Simulation summary

[PBEsol+DMFT] Ru2CuAl9 (P-3m1): maximum dynamically screened moment of a d shell in the paramagnetic state = 0.013 μ_B, largest instantaneous d-electron local moment = 1.382 μ_B, m*/m_band = 1.037
[r2SCAN+SOC] CuAu₅ (P4/mmm): N(E) within ~0.2 eV of E_F = 0.303 states/eV per atom
[r2SCAN meta-GGA] ordered Cs₂ZnSn₀.₅Si₀.₅ (Amm2): formation energy from the elements = -0.18 eV/atom
[HSEsol] BaSr2S3 (Immm): bulk modulus = 52 GPa
[optB88-vdW] BaPd2Si (R-3m), on the lattice of BaPd2Ga: N(E) within ~0.2 eV of E_F = 0.608 states/eV per atom, average v_F = 5.598 10⁵ m/s
[r2SCAN meta-GGA] CsLu2F7 (Cmmm): mass density = 6.066 g/cm3, average nearest-neighbor distance = 2.260 Å, a-axis length = 6.869 Å, b = 11.38 Å, cell parameter along the c axis = 4.312 Å, average bond length from Lu to its 7 closest atoms = 2.191 Å
[GFN1-xTB (tight binding)] Si₅CGe₄ (I4̄m2): cell volume per atom = 20.1 Å3/atom
[r2SCAN meta-GGA] ordered W₀.₅Mo₀.₅Pt (Pmmm): a-axis length = 2.715 Å, b = 4.139 Å, cell parameter along the c axis = 5.433 Å, mass density = 18.22 g/cm3, average nearest-neighbor distance = 2.714 Å
[PET-OMat-S (machine-learned potential)] AgPdY₂ (P4/mmm), +2% biaxial strain in the (110) plane (remark: without LO-TO splitting): highest-frequency Γ mode without LO–TO splitting = 149 cm⁻¹
[EAM (force field)] Ti4PtCu (P4/mmm): elastic stiffness coefficient c44 = 79.41 GPa, isotropic Poisson ratio (VRH) = 0.382, longitudinal wave velocity of the polycrystalline aggregate = 4.649 km s⁻¹, aggregate shear-wave velocity V_S = 2.030 km s⁻¹, elastic Debye temperature θ_D = 269.0 K
[GGA-PBEsol] ZrHfN (Pmn2₁): lowest zone-centre optic mode frequency (negative when imaginary) = 51.01 cm⁻¹, λ_ep = 0.408, electron mean free path at room temperature = 5.828 nm
[GGA-PBEsol] Ga4NP2As (R3m): formation energy from the elements = -0.22 eV/atom
[HSE06 hybrid DFT] ordered Mg₀.₅Cd₀.₂₅Zn₀.₂₅Te (Cm), +0.75% uniaxial strain along [010]: calculated band gap E_g = 2.31 eV
[r2SCAN+SOC] Au₃BaGe (I4mm): formation energy from the elements = -0.56 eV/atom
[r2SCAN+rVV10] Lu2NiZn (Amm2): N(E) within ~0.2 eV of E_F = 0.726 states/eV per atom, average v_F = 3.508 10⁵ m/s
[r2SCAN meta-GGA] InMg₈ (I4/mmm): cell volume per atom = 22.4 Å3/atom
[rev-vdW-DF2] ordered TiIn₀.₂Al₀.₈ (P4/mmm): N(E) within ~0.2 eV of E_F = 0.874 states/eV per atom
[r2SCAN meta-GGA] Ce3InN (Pm-3m) (remark: doubtful): cell volume per atom = 24.8 Å3/atom
[PET-OMAD-S+D3(BJ) (machine-learned potential)] CuInSiS4 (I-4): cell volume per atom = 20.2 Å3/atom
[HSE06 hybrid DFT] GaPt₅P (P4/mmm), -4.5% uniaxial strain along [110]: cell volume per atom = 14.6 Å3/atom
[LAK] V2MoO8 (Cmm2), -2.25% uniaxial strain along [010]: calculated minimum vertical band gap = 1.876 eV
[HSE06 hybrid DFT] CaPb4S5 (Immm): a-axis length = 4.177 Å, b = 5.925 Å, cell parameter along the c axis = 20.99 Å, mass density = 6.579 g/cm3, average nearest-neighbor distance = 2.925 Å, average bond length from Pb to its 6 closest atoms = 2.978 Å
[HISS] AgH (P6₃/mmc): N(E) within ~0.2 eV of E_F = 0.061 states/eV per atom
[GGA-PBEsol] Mg₄CsP₃ (P4/mmm): calculated band gap E_g = 1.27 eV
[PBE0] MnBa₂TeO₆ (Fm3̄m), -1.5% biaxial strain in the (001) plane (remark: not the ground state): magnetic moment per atom = 0.50 Bohr magnetons per atom
[SCAN+rVV10] CoSi₂ (I4/mcm), at 6 GPa: cell volume per atom = 11.3 Å3/atom; vs expt.: CoSi2 (Fm-3m) at ambient pressure: volume = 12.87 Å³/atom (diffraction)
[N12] InKO₂ (P6₃/mmc), +2% biaxial strain in the (11-20) plane: total (electronic + ionic) dielectric constant = 11.3
[HSE06 hybrid DFT] Li₃PdIr₂ (Cmmm), on the lattice of Ir2PdZn3 (remark: without LO-TO splitting): highest-frequency Γ mode without LO–TO splitting = 483 cm⁻¹
[GGA-PBEsol] AgYSSe (Cmm2) (remark: without LO-TO splitting): highest-frequency Γ mode without LO–TO splitting = 298 cm⁻¹
[SOGGA] PdRuP (F4̄3m): cell volume per atom = 13.9 Å3/atom
[r2SCAN+D3(BJ)] alpha-As2Te3 (C2/m): lowest zone-centre optic mode frequency (negative when imaginary) = 38.92 cm⁻¹
[mBEEF] Sr3CaS4 (Pm-3m): formation energy from the elements = -2.40 eV/atom